Computed values

When NiS<sub>6</sub>F<sub>2</sub> [C2/m] is calculated with r²SCAN+rVV10, the volume is 18.6 Å³ per atom.

We ran LAK on MnFe2Al [Fm-3m] (remark: not the ground state) and found that its volume is 13.6 Å³ per atom.

We ran r²SCAN+D3(BJ) on WSeTe [C2/m] (-2% (100) biaxial strain) and found that its volume is 23.2 Å³ per atom.

We ran DFT-HSE06 on LiHfRhSn [F-43m] and found that its volume is 16.2 Å³ per atom.

Experimentally, unstrained MnNi3 (Pm-3m) has a volume of 11.60 Å³/atom (diffraction). We ran DFT-r2SCAN on L12 MnNi3 [Pm-3m] (+1% uniaxial strain along [001]) and found that its volume is 11.2 Å³ per atom.

We ran HISS on CsBrCl<sub>2</sub> (caesium dichlorobromide) [R-3m] and found that its volume is 34.0 Å³ per atom.

We ran DFT-HSE06 on InAl3 [C2/m] and found that its volume is 19.0 Å³ per atom.

We ran MACE-MPA-0 (machine-learned potential) on Hf<sub>2</sub>W<sub>2</sub>CN<sub>2</sub> [Imm2] and found that its volume is 12.3 Å³ per atom.

When Na<sub>2</sub>ThP<sub>2</sub> [P-3m1] ([0001] axis strained uniaxially by +4.5%) is calculated with DFT-PBEsol, the volume is 24.7 Å³ per atom.

We ran PET-MAD-S 1.6 (machine-learned potential) on BaSrF2 [R-3m] (-1.5% biaxial strain in the (0001) plane) and found that its volume is 27.8 Å³ per atom.

We ran rev-vdW-DF2 on monoclinic Na₂CaHfTe₄ [#10] and found that its volume is 30.0 Å³ per atom.

When GaAlS<sub>3</sub> [Cc] ([001] axis strained uniaxially by +0.5%) is calculated with PET-OMat-S (machine-learned potential), the volume is 22.8 Å³ per atom.

We ran DFT-PBEsol on ordered Ti<sub>0.5</sub>Zr<sub>0.5</sub> [I4/mmm] and found that its volume is 19.3 Å³ per atom.

When HgAl<sub>2</sub>SeTe<sub>3</sub> [P1] is calculated with optPBE-vdW, the volume is 32.2 Å³ per atom.

When IrAgSn4 [P4/mmm] is calculated with DFT-PBEsol, the volume is 22.9 Å³ per atom.

In the lab, PbTe (Fm-3m) shows a volume of 33.60 Å³/atom (diffraction). We ran TM on PbTe [P63/mmc] and found that its volume is 34.3 Å³ per atom.